Q: What does PBEsol give for monoclinic BaSrCd4As4 [C2/m]?
A: The GH is 28.60 GPa, the VRH-averaged elastic modulus E is 72.59 GPa, the maximum zone-centre vibrational frequency of the computational cell is 179.1 cm^-1, the ΔH_mix relative to BaCd2As2 (P-3m1) and SrCd2As2 (P-3m1) is 4.271 meV atom⁻¹, the νH is 0.269 and the polycrystalline longitudinal sound velocity is 3.813 km s⁻¹.

Q: What does PBEsol give for ZnTe [F-43m]?
A: The GH is 24.19 GPa, the VRH-averaged elastic modulus E is 62.61 GPa, the E − EWZ is -5.18 meV atom⁻¹, the νH is 0.294, the polycrystalline longitudinal sound velocity is 3.803 km s⁻¹ and the polycrystalline shear wave velocity is 2.054 km s⁻¹.
As measured, it has a shear modulus of 23.5 GPa, a Young's modulus of 64 GPa (zincblende, isotropic polycrystal average), a Poisson's ratio of 0.3 and a longitudinal speed of sound of 3.8 km/s (298 K).

Task: estimate the PET-OMAD-S (machine-learned potential) result for AlB2-type TaB2 [P6/mmm].
Answer: GH 181.9 GPa, VRH-averaged elastic modulus E 445.1 GPa, C11 521.4 GPa, C12 123.1 GPa, C13 190.3 GPa and C33 372.8 GPa
In experiments on TaB2 (P6/mmm), the shear modulus is 228 GPa (powder) and the Young's modulus is 550 GPa.

Q: What does PET-OMAD-S (machine-learned potential) give for cubic Ga4PAs3 [P-43m]?
A: The GH is 38.83 GPa, the VRH-averaged elastic modulus E is 97.63 GPa, the C11 is 101.5 GPa, the C12 is 49.73 GPa, the C44 is 50.97 GPa and the νH is 0.257.